DFT results

## rutile-type ZrO2 [P42/mnm], (100) surface, 9.7 Å film
HSE06 results
ionization potential: 8.6 eV

## chalcopyrite InCuSe2 [I-42d, no. 122], (110) face, 6.2 Å thick film
PBE results
ionization potential: 5.2 eV
observed: InCuSe2 (I-42d): ionisation energy 5.65 eV (single crystal, (011) face, photoelectron spectroscopy)

## WSTe [P-3m1, no. 164], two-dimensional (2D) nanosheet, number of layers: 3
PBE+D3(BJ) results
remark: doubtful
ionization potential: 5.0 eV

## SnSi2 [I-4m2, no. 119], (100) face, hydrogen-terminated film, 6.1 Å thick
PBEsol results
ionization potential: 4.6 eV

## wurtzite AlN, (11-20) face, 6.3 Å thick film
PBE0@PBE results
ionization potential: 7.1 eV
observed: AlN (P63mc): ionisation energy 9.5 eV (air-exposed epitaxial film, unchanged after sputter and anneal, synchrotron ARUPS)

## wurtzite LiCl, (11-20) face, 7.9 Å thick film
r2SCAN+D4 results
ionization potential: 8.0 eV

## MgGeO3, (100) film, about 11 Å thick (on the ordered crystal's own axes)
PBEsol results
ionization potential: 6.6 eV

## ilmenite NbLiO3, (0001) face, 4.7 Å thick film
r²SCAN results
ionization potential: 6.9 eV

## HfAlN2F [P-6m2, no. 187], (11-20) face, 6.6 Å thick film
optB88-vdW results
ionization potential: 4.6 eV

## beta-Si3N4 [P63/m, no. 176], (0001) face, 7.3 Å thick film
HSE06 results
ionization potential: 6.6 eV

## Bi2O2S [I4/mmm, no. 139], (100) face, 7.6 Å thick film
PBE+D3(BJ) results
ionization potential: 4.9 eV

## SbPO4 [P21/m, no. 11], two-dimensional (2D) nanosheet, 1 ML
PBE+D3(BJ) results
ionization potential: 6.7 eV

## rutile TiO2 [P42/mnm], (001) surface, 5.9 Å film
PBEsol results
ionization potential: 6.9 eV
observed: ionisation energy 7.36 eV (single crystal, (001) face, photoelectron spectroscopy)

## rh-In2O3, (0001) face, 4.9 Å thick film
TPSS results
ionization potential: 5.4 eV
observed: In2O3 (Ia-3): ionisation energy 8.15 eV

## R-Nb2O5, (110) face, 3.7 Å thick film
PBE results
ionization potential: 6.5 eV
observed: Nb2O5 (phase not stated): ionisation energy 7.79 eV

## monoclinic Ga2O3, (100) face, 6.0 Å thick film
LDA results
ionization potential: 7.3 eV